Calculated properties

Z phase (NbCrN), uniaxial [110] strain of -0.5% by r²SCAN → atomic volume 11 Å³/atom [lab value: unstrained NbCrN (P4/nmm): volume 11.36 Å³/atom (diffraction)]
cubic HfAgCuAl in F-43m by HSE06 → atomic volume 16 Å³/atom
rhombohedral Al2B2P3Sb in R3m by r²SCAN → atomic volume 18 Å³/atom
cubic Mg6GeO8 in Fm-3m, biaxially strained by +0.8% in the (001) plane by PBEsol → atomic volume 10 Å³/atom
tetragonal CaPt2GaPb in P4/nmm, biaxially strained by -1.6% in the (001) plane by r²SCAN → atomic volume 21 Å³/atom
monoclinic CaRu2S5O in Cm, uniaxial [100] strain of -2% by r²SCAN → atomic volume 17 Å³/atom
tetragonal CaAuGa6 in P4/mmm by rVV10 → atomic volume 21 Å³/atom
monoclinic Ti6CSe2 in C2/m by TM → atomic volume 15 Å³/atom
monoclinic InGaBi2 in C2/m, biaxially strained by +0.8% in the (001) plane by PET-MAD-S 1.6 (machine-learned potential) → atomic volume 28 Å³/atom
tetragonal HfNi2Zn in P4/mmm by MS0 → atomic volume 14 Å³/atom
triclinic C22H24S2 in P-1, at p = 0.5 GPa by r2SCAN+D4 → atomic volume 9 Å³/atom [lab value: C22H24S2 (P-1) at ambient pressure: volume 9.79 Å³/atom (300 K, diffraction)]
monoclinic TaAg5 in C2/m by SOGGA → atomic volume 16 Å³/atom
monoclinic Ag2MgSnSTe3 in Cc by r²SCAN → atomic volume 31 Å³/atom
ZnTe in P42/mnm by PBEsol+U → atomic volume 29 Å³/atom [lab value: ZnTe (F-43m): volume 28.22 Å³/atom (diffraction)]
MnFe4Al3 in P4/mmm, +1% uniaxial strain along [001] by HISS (remark: doubtful: it relaxed to a cell whose proportions differ from the given one's by over 8%) → atomic volume 14 Å³/atom
orthorhombic IrIn2 in Fddd, biaxially strained by +3% in the (001) plane by PBEsol → atomic volume 20 Å³/atom
rhombohedral Ca4As2ClI in R-3m, R-3m ordering, 40% unlike pairs by MACE-MPA-0 (machine-learned potential) → atomic volume 30 Å³/atom
tetragonal Sc3Rh2Pt in P4/mmm, biaxially strained by -3% in the (001) plane by PBEsol → atomic volume 16 Å³/atom
As2O3 in R3m, -3% uniaxial strain along [1-100] by r2SCAN+D3(BJ) → atomic volume 18 Å³/atom [lab value: unstrained As2O3 (P21/c): volume 15.41 Å³/atom (diffraction)]
tetragonal Ni2SSe in P42/mcm by WC → atomic volume 17 Å³/atom
C3H9ClSi in P21/m, +2% biaxial strain in the (100) plane by HSE06+D3 → atomic volume 12 Å³/atom [lab value: unstrained C3H9ClSi (P21/m): volume 11.72 Å³/atom (157 K, diffraction)]
hexagonal Pt7Ge3Si in P-6m2 by r²SCAN → atomic volume 16 Å³/atom
hexagonal CaAuBi in P63mc, biaxially strained by +3% in the (0001) plane by PET-MAD-S 1.6 (machine-learned potential) → atomic volume 27 Å³/atom [lab value: unstrained CaAuBi (F-43m): volume 26.80 Å³/atom (diffraction)]
tetragonal TaO (tantalum monoxide) in P4/nmm by r²SCAN → atomic volume 11 Å³/atom [lab value: TaO (Fm-3m): volume 10.50 Å³/atom (diffraction)]
tetragonal YTaGe in P4/nmm by PET-MAD-S 1.6 (machine-learned potential) → atomic volume 21 Å³/atom
monoclinic Al6AsN5 in Cm by r²SCAN → atomic volume 12 Å³/atom
tetragonal CoNi5 in P4/mmm, biaxially strained by +1% in the (001) plane by r²SCAN → atomic volume 11 Å³/atom
monoclinic Cu2PbSeS2 in Cc by PBEsol → atomic volume 22 Å³/atom
rhombohedral MgCdHg2Se4 in R3m, R3m ordering, 10% unlike pairs by PBEsol → atomic volume 28 Å³/atom
tetragonal Ba5As2OSe in P4/mmm by MS1 → atomic volume 35 Å³/atom
tetragonal TiW2Al2 in P4/mbm by r2SCAN+SOC → atomic volume 15 Å³/atom
tetragonal PrRhNiSnSb in P4/nmm by PBEsol → atomic volume 20 Å³/atom